Computed values

Calculations on ZrTa14W (Cmmm) with r2SCAN meta-GGA yield a density of states at the Fermi level of 1.26 per eV per atom. With r2SCAN meta-GGA, we obtain for monoclinic SrAs2O6 (No. 15) an As 4s orbital occupancy per atom of 0.6, a VBM-referenced center of mass of the occupied As 4s partial DOS of -9.12 eV, an As 4p orbital occupancy per atom of 1.2, a VBM-referenced center of mass of the occupied As 4p partial DOS of -5.18 eV, an O 2p orbital occupancy per atom of 5.0 and a VBM-referenced center of mass of the occupied O 2p partial DOS of -2.63 eV. Calculations on CdGeO3 perovskite (Pnma) with r2SCAN meta-GGA yield a closest Ge–O contact distance of 1.90 Å and a closest Cd–O contact distance of 2.22 Å. Calculations on tetragonal HfRuPtAl (No. 119) with r2SCAN meta-GGA yield a CIE L* of 75, a colour parameter a* of 2, a b* value of 4 and a chroma C* of 4. Calculations on Ca2MnWO6 (R3) with r2SCAN+U yield a maximum local spin magnetic moment μ_spin within a sphere of 4.13 μB. When Ca2MnWO6 (P21/c) is measured, the ordered moment is 4.91 μB (for Mn, 1.9 K, neutron powder diffraction). With r2SCAN meta-GGA, we obtain for orthorhombic W2RhPt (No. 25) an ε2^inter(3 eV) of 29 and an ε2^inter(5 eV) of 14. With r2SCAN meta-GGA, we obtain for monoclinic Ca2MgN2 (No. 14) an elastic stiffness constant C11 of 103 GPa, an elastic stiffness constant C12 of 32.2 GPa, an elastic stiffness constant C13 of 42.6 GPa, an elastic stiffness constant C22 of 150 GPa, an elastic stiffness constant C23 of 60.5 GPa and an elastic stiffness constant C33 of 141 GPa. Calculations on triclinic C22H38F6MnN8O4P (No. 2) with r2SCAN+rVV10 yield a magnetization of 0.067 T. Calculations on tetragonal CsAlSi (No. 129) with r2SCAN+rVV10 yield a volume per atom of 28 Å³ per atom. Calculations on LaIrSn3 (Pmn21) with r2SCAN meta-GGA yield an unscreened free-carrier plasma energy ħω_p of 2.18 eV, a minimum unscreened plasma energy over polarizations of 1.81 eV, a lowest plasmon frequency of 12.83 eV, an αs (opaque sample) of 48 %, a luminous transmittance of a 10 nm thick film of 23 % and an energy width ΔE of the hyperbolic window of 0.00 eV. Calculations on orthorhombic Sc3AsSe2 (No. 71) with r2SCAN meta-GGA yield a principal component of the electric field gradient at the arsenic site of 2.42 ×10²¹ V/m², an As quadrupolar asymmetry parameter ηQ of 0.21, an absolute value of the nuclear quadrupole coupling constant of arsenic of 18.2 MHz, a highest As NQR frequency of 9.17 MHz, a principal component of the electric field gradient at the selenium site of -1.77 ×10²¹ V/m² and a Se quadrupolar asymmetry parameter ηQ of 0.33. With r2SCAN+U, we obtain for triclinic NiV5(PO4)6 (No. 1) a μ_Ni of -1.72 μB.